Calculated properties

Task: estimate the PBEsol on r²SCAN geometries result for mercury in place of an palladium atom in amorphous Pd78Cu6Si16 (average over sites) (remark: not checked against measurements; a learned potential made the glass; only 2 sites gave a value; sites were chosen for an easy hop of the host's atom).
Answer: barrier to hop into a neighbouring Pd vacancy 0.31 eV

Q: What does ωB97M-V//ωB97X-D3(BJ) give for the splitting of a free MoClBr4 molecule into neutral MoBr4 and Cl fragments (remark: not checked against measurements)?
A: The bond dissociation energy at 0 K is 1.66 eV.

In the lab, LaAlSi2 (P-3m1) shows a = 4.196, c = 11.437 Å (diffraction).
Task: estimate the r²SCAN result for trigonal LaAlSi2 in P-3m1.
Answer: lattice constant a 4.170 Å and lattice constant c 11.537 Å

Task: estimate the r²SCAN result for an O atom (bonded to 2 Ga and 1 Zn; 3.32 Å from the defect) at an O vacancy (charge 0; the missing O was bonded to 1 In and 2 Ga; nearest metals In at 1.4 Å, Ga at 2.0 Å, Ga at 2.5 Å, Zn at 3.5 Å and Ga at 3.5 Å) in amorphous In-Ga-Zn oxide (In:Ga:Zn = 2:3:1) (remark: such values missed their lab check; a learned potential made the glass).
Answer: quadrupole coupling C_Q of ¹⁷O 5.53 MHz and field-gradient asymmetry η 0.45

Task: estimate the r²SCAN result for wurtzite AlN with Ca on 16.7% of the cation sites and Si on 16.7% of the cation sites ((0001) film at +1% biaxial strain, one quasi-random Al32Ca8Si8N48 cell, single domain) (remark: the same calculation in r2SCAN+rVV10 missed its lab check).
Answer: piezoelectric constant d33,f of a clamped film (along its normal) 4.08 pm/V

Task: estimate the HSE06 on r²SCAN geometries result for a Zn atom (bonded to 4 O at 1.92 to 2.01 Å) in amorphous oxide with a metal composition of In:Ga:Zn = 1:3:2 (melt-quench model no. 4, without defects) (remark: such values missed their lab check; a learned potential made the glass).
Answer: quadrupole coupling C_Q of ⁶⁷Zn 15.3 MHz

Task: estimate the rev-vdW-DF2 result for gaseous Mg(tmeda)(hfac)2 (from the crystal with space group C2/c, 2 formula units per primitive cell).
Answer: dipole moment 7.14 D, mean Mg-O bond length 2.049 Å and mean Mg-N bond length 2.256 Å

Q: What does RPBE give for PH3 adsorbed on bare Ta(110) (coverage 0.81 per nm², reacted: split into P (on Ta) and 3 × H (on Ta), 3 P-H bonds opened) (remark: the same calculation in r2SCAN+rVV10 missed its lab check)?
A: The reactive adsorption energy from the gas (negative if exothermic) is -4.42 eV.

Q: What does r²SCAN-D4//ωB97X-D3(BJ) give for the gas-phase dissociative ionization e⁻ + Al(CH2tBu)Cl2 → Al(CH2tBu)Cl + Cl⁺ + 2 e⁻ (remark: not checked against measurements)?
A: The thermochemical threshold energy at 0 K is 18.03 eV.

Q: What does HSE06 on r²SCAN+rVV10 geometries give for an NbOI2-type monolayer of NbOCl2 (at +4% strain along the metal-oxygen chain axis with the other axis held, relaxed from a polar start) (remark: not checked against measurements)?
A: The computed band gap is 2.2 eV.

Q: What does r²SCAN+rVV10 give for a substitutional arsenic impurity at the selenium site in cristobalite-like germanium(IV) selenide in I-42d?
A: The unpaired electrons (charge +1) is 0.0, the unpaired electrons (charge 0) is 1, the unpaired electrons (charge -1) is 0.0 and the local moment on the As atom (charge 0, in its PAW sphere) is 0.37 μB.

Task: estimate the PBE0-D3(BJ) result for gaseous HfCp(NEt2)3.
Answer: shortest Hf-C distance (centre to ligand) 2.518 Å, longest Hf-C distance (centre to ligand) 2.557 Å, shortest Hf-N distance (centre to ligand) 2.041 Å, longest Hf-N distance (centre to ligand) 2.058 Å, intrinsic atomic orbital charge on the central Hf 1.33 e and Bader charge on the central Hf 2.38 e

Task: estimate the PBEsol result for vacancy-compensated Zn-doped wurtzite Al0.67Sc0.33N (Zn on 18.8% of cation sites, vacancies on 6.25% of N sites) (fully relaxed, one Al23Sc16Zn9N45 SQS, uniform switching through the layered hexagonal (P6_3/mmc) structure) (remark: the same calculation in r2SCAN+rVV10 missed its lab check; real films switch at far lower fields).
Answer: intrinsic coercive field from the path's steepest slope (forward) 9.2 MV/cm and intrinsic coercive field from the path's steepest slope (backward) 5.7 MV/cm

Task: estimate the HSE06 on r²SCAN geometries result for an O atom (bonded to 1 In, 1 Ga and 1 Zn; 2.29 Å from the defect) at interstitial H (charge -1; as a hydroxyl; nearest metals Zn at 2.4 Å, In at 2.7 Å, Zn at 2.8 Å, In at 2.9 Å and In at 2.9 Å) in amorphous InGaZnO4 with a low mass density of 5.24 g cm⁻³ (remark: such values missed their lab check; a learned potential made the glass; it may ionize in a larger cell; metals trap two of the electrons, and in HSE06 such forms are almost never as stable as charge +1).
Answer: quadrupole coupling C_Q of ¹⁷O 5.63 MHz

Task: estimate the HSE06 result for a vacancy on the silicon sublattice in orthorhombic Si2N2O (disilicon dinitride oxide) in Cmc21 (net magnetization 1 μB (q = -1), 0 μB (q = -2), metastable geometry for q = -2) (remark: one charge is never the lowest (negative U); the carrier changes its orbital on the way; such barriers missed their lab check, and real ones can be far lower).
Answer: classical capture barrier from the configuration-coordinate curves (electron capture at charge -1) 1.83 eV, Marcus capture barrier (electron capture at charge -1) 2.05 eV and Marcus capture barrier (hole capture at charge -2) 0.46 eV

Q: What does rev-vdW-DF2//r²SCAN+rVV10 give for a full inhibitor layer of benzoic acid (bound by PhCOOH → C7H5O2* + ½ H2) on bare Ru(0001) (1.57 nm² cell, 1.9 molecules per nm²) (remark: r2SCAN+rVV10 missed its lab check on layers' densities and losses)?
A: The mean reaction energy per molecule is -3.10 eV and the reaction energy of putting back the most weakly held molecule is -3.12 eV.

Q: What does r²SCAN give for monoclinic (P21/c) HfO2 with Te on 6.25% of the cation sites (stress-free, one quasi-random Hf30Te2O64 cell)?
A: The mean static permittivity (at fixed strain) is 18.7, the lowest principal static permittivity (at fixed strain) is 16.0, the middle principal static permittivity (at fixed strain) is 19.7 and the highest principal static permittivity (at fixed strain) is 20.4.

Q: What does r²SCAN give for a nitrogen self-interstitial in β-trisilicon tetranitride (charge -1, on the N site with 3 Si at 1.73 to 1.74 Å, atom: Si with 5 N at 1.74 to 1.84 Å, 1.8 Å from the defect)?
A: The Bader charge of Si (ground state) is 3.12 e and the change in the Bader charge of Si (from the perfect crystal) is 0.04 e.

Q: What does rev-vdW-DF2 give for Mo(HBr)(NH2)Br adsorbed on Mo/N-terminated β-Mo2N(001) (remark: some starts fell apart, so it may be short-lived)?
A: The N-H bond length within the adsorbate is 1.03 Å.

Task: estimate the ωB97M-V//ωB97X-D3(BJ) result for the splitting of Y(OH)2⁺ in vacuum into neutral Y(OH) and the OH cation (remark: not checked against measurements).
Answer: dissociation energy at 0 K 12.24 eV

Task: estimate the r²SCAN+rVV10 result for the band of the Al-N stretch of NH2 bonded to Al (mixed with the motion of the slab's own bonds; 2 modes per cell) at the reacting site before the step N-H* + HfCl4 → N-HfCl3* + HCl on AlN(10-10) surface with each top-layer Al capped by one NH2 and each top-layer N by one H (cell area 0.9 nm²).
Answer: harmonic wavenumber (intensity-weighted mean) 715 cm-1 and harmonic wavenumber with D in place of H 692 cm-1

Task: estimate the r²SCAN result for an O atom (bonded to 2 In and 2 Zn; 3.66 Å from the defect) at an O vacancy (charge 0; the missing O was bonded to 2 In and 2 Zn; nearest metals Zn at 2.1 Å, In at 2.3 Å, Zn at 2.3 Å, In at 2.5 Å and Zn at 2.9 Å) in amorphous oxide with a metal composition of In:Ga:Zn = 5:1:6 (remark: such values missed their lab check; a learned potential made the glass; it may ionize in a larger cell).
Answer: quadrupole coupling C_Q of ¹⁷O 1.85 MHz and field-gradient asymmetry η 0.77

Q: What does PBE0-D3(BJ) give for the gas-phase reaction GeMe3(NH2) → GeMe2(NH2) + Me?
A: The Ge-C distance to the leaving ligand in the reactant is 1.955 Å, the total Wiberg-Mayer bond order to the leaving ligand is 0.86, the relaxed force constant of the bond that breaks is 250 N/m, the Bader charge on the leaving ligand in the reactant is -0.41 e and the electronic dissociation energy to unrelaxed fragments is 365 kJ/mol.

Task: estimate the RPBE//rev-vdW-DF2 result for the elementary step *Al(acac)I2 → *AlI2 + *acac on Al3Sc(111) (Al/Sc-terminated) (acac: acetylacetonate) (remark: this method puts whole depositions too far uphill).
Answer: reaction energy (each species adsorbed separately) -0.01 eV

Q: What does r²SCAN with HSE06 band edges give for Se on Ge's site in zinc-blende GeSi in F-43m (in the growth that favours it most, with chemical potentials relative to the elements of -0.77 eV for Se and 0 eV for Ge) (remark: not checked against measurements)?
A: The formation energy with Fermi level at valence band top (charge +2) is 1.47 eV, the formation energy with Fermi level at valence band top (charge +1) is 1.82 eV, the formation energy with Fermi level at valence band top (charge 0) is 2.58 eV and the formation energy with Fermi level in mid gap is 2.36 eV.

Q: What does r²SCAN-D4//ωB97X-D3(BJ) give for electron-impact ion-pair formation from gas-phase CHClBr2 giving CHBr2⁺ and Cl⁻ (remark: not checked against measurements)?
A: The thermochemical threshold energy at 0 K is 7.57 eV.

Task: estimate the r²SCAN result for an O atom (bonded to 1 In and 2 Zn; 3.81 Å from the defect) at an O vacancy holding one H (charge +1; as H on metal; the missing O was bonded to 2 In and 2 Zn; nearest metals Zn at 1.8 Å, Zn at 1.9 Å, In at 2.0 Å, In at 2.6 Å and In at 3.7 Å) in amorphous oxide with a metal composition of In:Ga:Zn = 4:2:3 (remark: such values missed their lab check; a learned potential made the glass).
Answer: quadrupole coupling C_Q of ¹⁷O 4.80 MHz and field-gradient asymmetry η 0.59

Task: estimate the HSE06 on r²SCAN+rVV10 geometries result for tetragonal (P42/nmc) Hf0.5Zr0.5O2 with Y on 6.25% of the cation sites, compensating vacancies on 1.56% of the O sites and uncompensated vacancies on 1.56% of the O sites (stress-free, one quasi-random Hf15Zr15Y2O62 cell) (remark: the same calculation in r2SCAN+rVV10 missed its lab check).
Answer: energy relative to the polar Pca21 phase 15.6 meV per formula unit

Q: What does HSE06 on r²SCAN geometries give for 3C-SiC (F-43m) with Ge on 1.56% of the C sites (7.6×10²⁰ cm⁻³) (periodic array of neutral dopants, at the undoped r2SCAN lattice, no spin-orbit coupling) (remark: not checked against measurements)?
A: The dopant scattering potential for electrons (rms matrix element times cell volume, between states 1.44 Å⁻¹ apart and 0.00 eV from the band edge) is 59 eV Å³.

Task: estimate the HSE06 result for a vacant N site near the interface of SiO2 on both polar faces of GaN (1.3 Å into the GaN from interface 1 (Ga-face (0001) GaN against SiO2), site bonded to 4 Ga) (remark: one site in one model; the defect moves or rebonds away from this site).
Answer: net spin moment (charge state +2) 1 μB, shortest distance across the vacancy, Ga-Ga (charge state +2) 3.21 Å and largest Hirshfeld spin of one atom, on Ga (charge state +2) 0.54 μB

Q: What does r²SCAN give for the Σ59 (7-13)[11-2] symmetric tilt grain boundary in bcc W?
A: The radius of the largest interstitial hole, to the nearest nucleus is 2.30 Å.

Q: What does ωB97M-V//r²SCAN+rVV10 give for the reaction Hf(acac)2* + 2 Cl* → Hf vacancy + HfCl2(acac)2(g) at a top Hf atom (originally bonded to 4 O and 3 Cl) on Cl-terminated m-HfO2(-111) (9.2 Cl nm⁻²) (1.31 nm² surface cell) (remark: not checked against measurements; includes the strain of a crowded layer; may include a rearrangement of the surface)?
A: The desorption energy of the etch product is 2.32 eV.